Task: estimate the HSE06 result for Ag₂Au₂BaMg₆ (#38) (remark: doubtful: it includes the strain energy of another functional's geometry).
Answer: formation energy from the elements -0.37 eV per atom

Q: What does HSE06 give for In₂N₆ScY₃ (#47) (remark: doubtful: it includes the strain energy of another functional's geometry)?
A: The formation energy from the elements is -1.19 eV per atom.

Q: What does HSE06 give for Al₄CeNi (#63)?
A: The formation energy from the elements is -0.61 eV per atom.

Q: What does PBEsol give for Y5HfP6 (C2/m)?
A: The formation energy from the elements is -1.64 eV per atom.

Q: What does SCAN+rVV10 give for tristrontium dibismuthide (#148) (remark: doubtful: it includes the strain energy of another functional's geometry)?
A: The formation energy from the elements is -1.04 eV per atom.

Task: estimate the PBEsol result for Ca₂CuO₆Sc (#225).
Answer: formation energy from the elements -2.10 eV per atom

Q: What does GAM give for a freestanding sheet of S₂Sb₄SeTe₃ (#8) (1L nanosheet) (remark: doubtful: it includes the strain energy of another functional's geometry)?
A: The formation energy from the elements is -0.01 eV per atom.

Task: estimate the r2SCAN result for La2YLuO4Te2 (Amm2).
Answer: formation energy from the elements -3.23 eV per atom

Task: estimate the PBEsol result for Mg2ZnO3 (P4/nmm).
Answer: formation energy from the elements -2.34 eV per atom

Q: What does r2SCAN give for Br₅Cs₂ITh (#107)?
A: The formation energy from the elements is -2.16 eV per atom.

Task: estimate the PBEsol result for ScHfP2 (I41/amd).
Answer: formation energy from the elements -1.48 eV per atom

Q: What does optPBE-vdW give for Br₂Cl₂MgRb₂ (#139)?
A: The formation energy from the elements is -2.11 eV per atom.

Q: What does OFR2 give for O₁₁PbTa₂V₂ (#166)?
A: The formation energy from the elements is -2.53 eV per atom.

Q: What does PET-OMAD-S (machine-learned potential) give for Ag₂Au₃In (#10) (remark: doubtful)?
A: The formation energy from the elements is -0.08 eV per atom.

Task: estimate the r2SCAN result for Ag4Hg2Sn2Se7S (Pm).
Answer: formation energy from the elements -0.29 eV per atom

Q: What does LDA give for hafnium silicate (#141) (remark: doubtful: it includes the strain energy of another functional's geometry)?
A: The formation energy from the elements is -3.64 eV per atom.
When HfSiO4 (I41/amd) is measured, the formation enthalpy is -2050 kJ/mol (powder, 298 K, drop solution calorimetry).